Computed values

crystal & space group & case & functional & remark & mean atomic volume [Å³ per atom] & lab value \\
\hline
monoclinic WHfSi2 & #11 & - & r²SCAN & - & 15 & - \\
scheelite-type LuVO4 & I41/a & - & mBEEF & - & 11 & LuVO4 (I41/amd): volume 12.80 Å³/atom (298 K, diffraction) \\
rhombohedral CsLi2SbBr6 & #148 & - & r²SCAN & - & 37 & - \\
tetragonal Cs2TiBr4Cl2 & #139 & - & PBEsol & - & 32 & - \\
antifluorite disodium sulfide & #225 & - & PET-MAD-S 1.6+D3(BJ) (machine-learned potential) & - & 22 & volume 23.39 Å³/atom (diffraction) \\
tetragonal Au2HgSiTe4 & #121 & - & HISS & - & 30 & - \\
tetragonal MoNi6In & #123 & - & PBEsol & - & 12 & - \\
GaAl2P2As & I-4m2 & +1.5% biaxial strain in the (001) plane & PBEsol & - & 21 & - \\
rhombohedral Pb4MgS5 & #166 & - & r²SCAN & - & 25 & - \\
triclinic SnPbAuI7 & #1 & - & PBEsol & - & 37 & - \\
Pt2Si & I4/mmm & -2% uniaxial strain along [001] & HSE06 & - & 15 & unstrained Pt2Si (I4/mmm): volume 15.49 Å³/atom (diffraction) \\
rutile SnO2 & P42/mnm & +0.75% biaxial strain in the (100) plane & vdW-DF-C09 & - & 13 & unstrained SnO2 (P42/mnm): volume 11.92 Å³/atom (diffraction) \\
wurtzite boron nitride & - & - & optPBE-vdW & - & 6 & BN (F-43m): volume 5.91 Å³/atom (diffraction) \\
orthorhombic La2Br4ICl & #38 & - & PBEsol & - & 32 & - \\
cubic OsPdP & #216 & - & PBEsol & - & 14 & - \\
Cu10AgAu & C2/m & - & HSE06 & - & 13 & - \\
ZrRhCoAl & F-43m & - & PBEsol & not the ground state & 15 & - \\
cubic VOs & #221 & - & BLYP & - & 14 & - \\
rhombohedral NaRhF6 & #148 & - & PBEsol & - & 15 & - \\
tetragonal CdSiN2 & #122 & - & r²SCAN+D3(BJ)-ATM & - & 12 & - \\
tetragonal MgZr2Zn & #123 & - & HSE06 & - & 20 & - \\
triclinic Zn2Ge2P2SbAs & #1 & biaxially strained by +0.8% in the (001) plane & MACE-MPA-0+D3(BJ) (machine-learned potential) & - & 22 & - \\
tetragonal Ti2FeIr2PdAl2 & #115 & biaxially strained by -1% in the (001) plane & PBEsol & - & 14 & - \\
rhombohedral B3Al2P4As & #160 & - & r²SCAN & - & 15 & - \\
Sn2Ge3SSe4 & R3m & - & r²SCAN & doubtful: it relaxed to a cell whose proportions differ from the given one's by over 8% & 25 & - \\
tetragonal Sn3Si7 & #119 & under an applied pressure of 1 GPa & MS0 & - & 24 & - \\
tetragonal ZrPt2 & #139 & - & r²SCAN+D3(BJ)+SOC & - & 17 & - \\
orthorhombic cesium lead tribromide & - & -0.8% strain applied along the [010] axis & r²SCAN & - & 38 & unstrained CsPbBr3 (Pnma): volume 39.83 Å³/atom (diffraction) \\
orthorhombic MgCd2ZnTe4 & #38 & - & PET-OMat-S (machine-learned potential) & - & 34 & - \\
orthorhombic K2NaLiSSe & #25 & biaxially strained by -0.5% in the (100) plane & PET-MAD-S 1.6+D3(BJ) (machine-learned potential) & - & 24 & - \\
monoclinic ZnN6 & #14 & biaxially strained by +1.5% in the (100) plane & CHGNet 0.3.0+D3(BJ) (machine-learned potential) & - & 13 & - \\
monoclinic Ta10NiPt & #12 & - & MACE-MPA-0 (machine-learned potential) & - & 17 & - \\